DFT results

[AM05] K2CdSnI6 in R3: volume per atom = 43 Å^3/atom
[PBEsol] In2SnSe in Pmn21: volume per atom = 33 Å^3/atom
[PBEsol] MoFe4Au in F-43m (remark: doubtful): volume per atom = 12 Å^3/atom
[r2SCAN+D3(BJ)] TaMo3S7Se in P3m1: volume per atom = 19 Å^3/atom
[r2SCAN] La4Sc4Ge4CN in Cmmm, under uniaxial strain of +2.4% in the [100] direction: volume per atom = 23 Å^3/atom
[r2SCAN] CuHg2GaSe3S in Cm, Cm order with 50% unlike pairs: volume per atom = 25 Å^3/atom
[r2SCAN] tetragonal YSi2, +1.2% (001) biaxial strain: volume per atom = 19 Å^3/atom; vs experimental value: unstrained YSi2 (P6/mmm): volume = 17.71 Å³/atom (diffraction)
[r2SCAN] Ba2Ca2ZnCd in Amm2: volume per atom = 41 Å^3/atom
[PBEsol] Zr2WHf2C5 in R-3m: volume per atom = 12 Å^3/atom
[PBEsol] YGaSnSi in P4/mmm, +3% (110) biaxial strain: volume per atom = 21 Å^3/atom
[MACE-MPA-0 (machine-learned potential)] ordered SrHf0.5Ti0.5O3 in P4/mmm: volume per atom = 13 Å^3/atom
[PBEsol] BaPb3S4 in P4/mmm: volume per atom = 27 Å^3/atom
[PBEsol] Ag3InGa2Se6 in C2/m: volume per atom = 20 Å^3/atom
[MACE-MPA-0 (machine-learned potential)] Zr5Ge3 in P63/mcm, at 3 GPa: volume per atom = 19 Å^3/atom
[PET-OMat-S (machine-learned potential)] La4SnPbO10 in P2/m: volume per atom = 14 Å^3/atom
[r2SCAN] W2CoAl3 in R-3m: volume per atom = 14 Å^3/atom